| Formula | Symmetry | System | Theory | Remark | Theoretical lowest direct bandgap [eV] | observed |
|---|---|---|---|---|---|---|
| HgZnSeTe(11-20) | R3m, no. 160 | 4.4 Å thick | PBE | - | 1.754 | - |
| GeSb2S2Te2 | R3m, no. 160 | freestanding sheet, 1-layer slab | HSE06 | - | 1.200 | - |
| zinc-blende InP | F-43m | (110) surface, 16.9 Å film | PBE0@PBE | - | 2.131 | bulk InP (sphalerite, F-43m): band gap = 1.35 eV (at Γ) |
| Ga2AlSb3 | Imm2, no. 44 | - | HSE06@PBE | - | 1.072 | - |
| CaCdF4 | C2/m | - | PBEsol+D3 | - | 4.505 | - |
| ZrSiN2F2 | - | (010) slab, roughly 7 angstroms thick, using the ordered phase's crystallographic axes, outermost fluorine atoms replaced by bromine | PBEsol | - | 2.818 | - |
| GaAlInP3(11-20) | P3m1, no. 156 | 4.0 Å thick | HSE06 | - | 2.913 | - |
| Ga4Se3S | Cm, no. 8 | freestanding sheet, 1-layer slab | HSE06@PBE | - | 3.041 | - |
| α-cristobalite germanium dioxide(001) | - | 5.4 Å thick | HSE06@PBE | - | 3.812 | bulk GeO2 (rutile, P42/mnm): band gap = 4.68 eV |
| InGaNAs(11-20) | P3m1, no. 156 | 3.8 Å thick | PBE | - | 2.057 | - |
| zinc-blende tin carbide(110) | - | 9.0 Å film with H-terminated surfaces | HSE06@PBE | - | 2.479 | - |
| Ge2BiSbTe5 | Cm, no. 8 | - | HSE06 | doubtful: the k-points may have missed a band edge, or a crossing of bands | 0.512 | - |
| Al2PAs | R3m, no. 160 | - | rev-vdW-DF2 | - | 2.213 | - |
| GeSi3 | R3m, no. 160 | - | HSE06@PBE | - | 1.776 | - |
| monoclinic GaAlO3(100) | - | 17.9 Å thick | HSE06@PBE | - | 4.897 | GaAlO3 (alloy, R-3c): band gap = 6.45 eV (film, XPS energy-loss onset) |
| Ag2Se | Cmcm | - | HSE06@PBE | - | 1.285 | Ag2Se (P212121): band gap = 0.2 eV (polycrystal) |